Calculated properties

According to r²SCAN, Sr4Pd3Ge (Pmm2) has a heat of formation of -0.62 eV atom⁻¹. According to r²SCAN+rVV10, Pb7Sn8MoTe16 (Fmm2) has a highest magnetic moment on any atom of 2.85 μB, a magnetization of 0.04 T, an abs(P(E_F)) of 84 % and an energy by which FM order is favored over the best competing order of 5 meV per magnetic atom. According to r²SCAN+rVV10, BiCd2O2(AsO4) (Cmc21) has a D_calc of 7.25 g/cm^3, an E_hull (compound itself excluded from the hull) of -23 meV atom⁻¹ and an atomization energy per atom of 3.97 eV atom⁻¹. At the r²SCAN level, a (130) slab of Ba8Ga8O19 (C2/m) (remark: perhaps lowered by a distortion) shows a surface energy per unit area of 0.85 J/m². At the GGA-PBEsol level, Nb3Al2C (P4132) shows a K_0 of 201 GPa. At the r²SCAN+U level, Ba(VO)2(AsO4)2 (P21/c) shows a computed smallest direct gap of 2.18 eV and a computed band-gap energy (incl. SOC) of 2.17 eV. According to r²SCANh, Pb8Zr7TiO24 (Pm-3m) has an average volume per atom of 14.0 Å³ per atom. At the DFT-LDA level, the (10-11) surface of Sc2MgN (P63/mmc) shows a surface energy per unit area of 1.39 J/m². According to r²SCAN+rVV10, Er2MgS4 (Fd-3m) has a D_calc of 4.86 g/cm^3 and an E_hull (compound itself excluded from the hull) of 11 meV atom⁻¹. In experiments on Er2MgS4 (MnY2S4 type, Cmc21), the density is 5.47 g/cm³ (X-ray). According to r²SCAN, Y15CoSe16S16 (P1) has a D_calc of 4.50 g/cm^3, an E_hull (compound itself excluded from the hull) of 37 meV atom⁻¹ and an atomization energy per atom of 5.03 eV atom⁻¹. According to a calculation of effective masses (r²SCAN on HSE06's structure, without spin-orbit coupling), silver thiophosphate (Pmn21) has an electron DOS mass of 0.24 m_e, a hole density-of-states effective mass of 1.03 m_e, a direction-averaged hole mass of 0.98 m_e, a minimum CB to CB+1 separation ΔE_min around the CBM of 0.96 eV, a smallest principal value of the conduction-band effective mass tensor of 0.24 m_e and a heaviest principal electron mass of 0.27 m_e. According to HSE, Na2NiF4 (Pbam) has a computed smallest direct gap of 6.26 eV, a D_calc of 3.56 g/cm^3 and an E_hull (compound itself excluded from the hull) of 1 meV atom⁻¹. At the r²SCAN level, fcc nickel shows a spin polarization of the current (negative for minority spin) of 15 %, a lowest plasma frequency ω_p along any direction of 7.81 eV, a largest plasma energy ħω_p along any direction of 7.81 eV, a product of bulk resistivity and electron mean free path of 4.4 10⁻¹⁶ Ω m², a best-axis ρλ product of 4.4 10⁻¹⁶ Ω m² and a highest ρλ among the transport axes of 4.4 10⁻¹⁶ Ω m². Measurements on Ni (Fm-3m) find a product of resistivity and mean free path of 18.3 10⁻¹⁶ Ω m² (film, 295 K, by Fuchs' model, Fuchs-Sondheimer fit of resistivity against thickness). According to r²SCAN, Nb3AsSe3 (P63/m) has an average volume per atom of 21.8 Å³ per atom. According to r²SCAN+rVV10, LiGeSbSe3 (P21/c) has a shear modulus of 22 GPa and a Young's modulus (Y) of 51 GPa. According to r²SCAN, Cu4CdZnSn2S8 (P-42m) has a heat of formation of -0.55 eV atom⁻¹. According to r²SCAN, the (012) surface of VFe4 (Fmmm) has a surface energy per unit area of 2.63 J/m². At the r²SCAN+rVV10 level, Dy3Au4Zn2 (Pnma) shows a D_calc of 12.91 g/cm^3, an E_hull (compound itself excluded from the hull) of 24 meV atom⁻¹ and a DOS at the Fermi level of 0.52 per eV per atom. At the r²SCAN+rVV10 level, La3BiSe6 (Cmc21) shows a magnetic moment of 0.00 μ_B/atom. According to r²SCAN with independent particles and HSE06's gap, InAlO3 (P63/mmc) (gap: HSE06, wavelength: 589, thickness: 500) has a spread of the absorption onset energy E_onset between polarisations of 0.69 eV, an absorption coefficient at 589 nm of 0.00 per μm, a maximum theoretical power conversion efficiency (PCE) of a solar absorber layer 500 nm thick of 0.0 %, an ion-clamped dielectric constant within the independent-particle approximation (IPA) of 3.41 and an Abbe number V_d of 44.0. According to r²SCAN+U, a (10-2) slab of Fe7Ga(PO4)8 (P1) has a surface energy per unit area of 0.50 J/m². According to the study of doping limits (r²SCAN+rVV10, against HSE06's band edges), BeSnP2 (I-42d) has an E_CBM − E_pin for n-type doping of -0.01 eV, a p-type doping limit relative to the valence band maximum of -0.10 eV and a lesser of the p-type doping limit above E_V and the n-type doping limit below E_C of -0.10 eV. At the r²SCAN level, a (013) slab of Ti4Ta2Nb5 (P-1) shows a surface energy per unit area of 2.26 J/m². According to r²SCAN0, Ba23Sr8CaO32 (P4/mmm) has a magnetic moment of 0.00 μ_B/atom. According to r²SCAN+rVV10, ZrAsS (P4/nmm) has a shear modulus of 44 GPa and a Young's modulus (Y) of 119 GPa. At the the study of a defect (r²SCAN, against HSE06's band edges, with one trapped carrier's self-interaction removed) level, Ti-site Sc (ScTi) in cubic Zn2Ti3O8 shows a formation energy of the defect with the Fermi level at mid-gap, under growth conditions that favour it of 0.74 eV and a defect formation energy at mid-gap on the lowest-energy site under the most favorable growth conditions of 0.74 eV. According to r²SCAN+rVV10, C14 MgZn2 has a heat of formation of -0.16 eV atom⁻¹. Measurements on it find a formation enthalpy of -0.113 eV/atom (298 K, tin solution calorimetry). At the DFT-LDA level, Bi3TeS6 (P21/m) shows a heat of formation of -0.23 eV atom⁻¹. At the r²SCAN level, Ti2VC3 (P-3m1) shows a heat of formation of -0.84 eV atom⁻¹. According to GGA-PBEsol, VGe2 (P6222) has a K_0 of 150 GPa. At the r²SCAN level, Zr4Zn2O (Fd-3m) shows an average volume per atom of 17.2 Å³ per atom. At the r²SCAN (on a learned potential's structures, which DFT didn't relax again where its forces were small, with any size correction from that potential's own relaxations) level, perovskite gadolinium scandate (remark: here with no correction for the supercell's size) shows an activation barrier for oxygen vacancy migration in three dimensions of 0.64 eV.